DFT-PBE run on K2BiSbF12 (space group Cmmm) finished: atomic volume = 18.5 Å3/atom
MACE-MPA-0+D3(BJ) (machine-learned potential) run on Ti2CO2 (space group I-4m2) (remark: doubtful: it relaxed to a cell whose proportions differ from the given one's by over 8%) finished: atomic volume = 11.9 Å3/atom
vdW-DF2 run on CaZnCd2O4 (space group P-42m) finished: atomic volume = 16.8 Å3/atom
rev-vdW-DF2 run on SnSb2Te4 (space group R-3m) finished: atomic volume = 32.6 Å3/atom; vs measured: volume 31.94 Å³/atom (diffraction)
PET-MAD-S 1.6+D3(BJ) (machine-learned potential) run on ordered ZnS0.5Se0.25Te0.25 (space group Cm) finished: atomic volume = 22.0 Å3/atom
DFT (LDA) run on GePb2SiC3Sn (space group Pmm2) finished: atomic volume = 17.1 Å3/atom
DFT-PBEsol run on TaWGe2Si2 (space group Amm2) finished: atomic volume = 14.6 Å3/atom
PBE+U run on Ba3Ti2SnO9 (space group Cmmm) finished: atomic volume = 13.8 Å3/atom
DFT-PBEsol run on CsTlTiF6 (space group P3m1) finished: atomic volume = 18.0 Å3/atom
DFT-PBE run on SrSnPb2 (space group P4/mmm) finished: atomic volume = 31.2 Å3/atom
DFT-PBEsol run on Hf4AuZn (space group C2/m) finished: atomic volume = 19.4 Å3/atom
MACE-MPA-0 (machine-learned potential) run on YNiAl (space group P-62m) finished: atomic volume = 18.4 Å3/atom
MACE-MPA-0+D3(BJ) (machine-learned potential) run on ordered In0.5Ga0.5Se (space group Pmn2_1) finished: atomic volume = 27.3 Å3/atom
r2SCAN+D4 run on rhombohedral Sb2Se3 finished: atomic volume = 27.2 Å3/atom; vs measured: Sb2Se3 (Pnma): volume 26.92 Å³/atom (diffraction)
PET-OMat-S (machine-learned potential) run on VNiP (space group F-43m) finished: atomic volume = 13.5 Å3/atom
CHGNet 0.3.0 (machine-learned potential) run on delafossite CuInO2 (space group R-3m) finished: atomic volume = 14.1 Å3/atom; vs measured: volume 13.60 Å³/atom (diffraction)